How well do first-principles methods describe PbFCl-type CaHCl (P4/nmm)?

### Lattice constant a
| source | value | notes |
|---|---|---|
| HSE06 | 3.799 Å | calculated |
| r2SCAN | 3.807 Å | calculated |
| measured | 3.844 Å | powder, Guinier X-ray diffraction |
| measured | 3.851 Å | diffraction |
| measured | 3.843 Å | PbFCl type |

### Density
| source | value | notes |
|---|---|---|
| rev-vdW-DF2 | 2.59 g/cm³ | calculated |
| r2SCAN | 2.54 g/cm³ | calculated |
| r2SCAN+rVV10 | 2.59 g/cm³ | calculated |
| HSE06 | 2.51 g/cm³ | calculated |
| measured | 2.45 g/cm³ | PbClF type, 298 K |